First-principles data

Q: What does AM05 give for TaN (P63/mmc) (biaxially strained by -1.5% in the (0001) plane)?
A: The V/N is 10.3 Å^3/atom.
In experiments on unstrained TaN (P63/mmc), the volume is 9.89 Å³/atom (diffraction).

Task: estimate the vdW-DF-cx result for TaSnPtS6 (P3m1) (under an applied pressure of 2 GPa).
Answer: V/N 19.2 Å^3/atom

Q: What does PET-OMat-S (machine-learned potential) give for CoCuSi2 (Pmn21) (remark: doubtful: it relaxed to a cell whose proportions differ from the given one's by over 8%)?
A: The V/N is 12.5 Å^3/atom.

Q: What does rev-vdW-DF2 give for ordered Sn0.25Ge0.75Te (Pm) (biaxially strained by -1% in the (001) plane)?
A: The V/N is 28.5 Å^3/atom.

Q: What does AM05 give for In5PAs4 (Cm) (-4.5% biaxial strain in the (001) plane)?
A: The V/N is 26.8 Å^3/atom.

Q: What does DFT (PBE) give for cubic antiperovskite Cu3PdN?
A: The V/N is 11.7 Å^3/atom.

Q: What does DFT (PBEsol) give for LiO (P42/mmc)?
A: The V/N is 10.4 Å^3/atom.
In experiments on LiO (P63/mmc), the volume is 8.47 Å³/atom (diffraction).

Task: estimate the revPBE+D3(BJ) result for AuCuSn2 (P-3m1).
Answer: V/N 20.3 Å^3/atom

Q: What does SevenNet-l3i5+D3(BJ) (machine-learned potential) give for Ca2SiCO6 (R32)?
A: The V/N is 13.1 Å^3/atom.

Task: estimate the WC result for CaPbF4 (R-3m) (biaxially strained by -1% in the (0001) plane).
Answer: V/N 14.9 Å^3/atom

Task: estimate the PET-MAD-S 1.6+D3(BJ) (machine-learned potential) result for Sb2Te3 (R-3m).
Answer: V/N 32.9 Å^3/atom
In experiments on it, the volume is 31.24 Å³/atom (diffraction).

Task: estimate the PET-OMAD-S (machine-learned potential) result for ZrMoGeSi3 (Amm2) (-0.75% axial strain in the [100] direction).
Answer: V/N 15.0 Å^3/atom

Q: What does PET-OMAD-S (machine-learned potential) give for Si2CGe (Pmn21) (biaxially strained by -1.5% in the (001) plane)?
A: The V/N is 14.4 Å^3/atom.

Q: What does DFT (PBEsol) give for La-123 (Ba2LaCu3O7) (biaxially strained by -1.5% in the (001) plane)?
A: The V/N is 13.2 Å^3/atom.

Q: What does PBE+D3 give for Hg4SeTe3 (P-43m) (-1.2% uniaxial strain along [111])?
A: The V/N is 33.7 Å^3/atom.

Q: What does MACE-MPA-0 (machine-learned potential) give for ZrTi5 (P-6m2)?
A: The V/N is 18.3 Å^3/atom.

Q: What does PET-OMat-S (machine-learned potential) give for Mo2TiCrN4 (P2/m)?
A: The V/N is 9.6 Å^3/atom.

Task: estimate the DFT (PBE) result for δ-AuSn (P63/mmc) (+2% axial strain in the [1-100] direction).
Answer: V/N 23.9 Å^3/atom
In experiments on unstrained AuSn (P63/mmc), the volume is 22.35 Å³/atom (diffraction).

Task: estimate the DFT (PBEsol) result for PbCdTe2 (Fd-3m).
Answer: V/N 30.1 Å^3/atom

Task: estimate the DFT (PBEsol) result for KGaSnO4 (P63).
Answer: V/N 17.9 Å^3/atom

Task: estimate the MACE-MPA-0 (machine-learned potential) result for In3GaS6 (R3) (+1.5% biaxial strain in the (0001) plane).
Answer: V/N 22.0 Å^3/atom

Task: estimate the DFT (PBE) result for Al2In2BiAs2Sb (Pmm2).
Answer: V/N 30.4 Å^3/atom

Q: What does DFT (PBEsol) give for Bi3AlO6 (R3)?
A: The V/N is 14.0 Å^3/atom.

Q: What does MACE-MPA-0 (machine-learned potential) give for Co2AuCu3Sn6 (P312) (+1.2% axial strain in the [11-20] direction)?
A: The V/N is 19.3 Å^3/atom.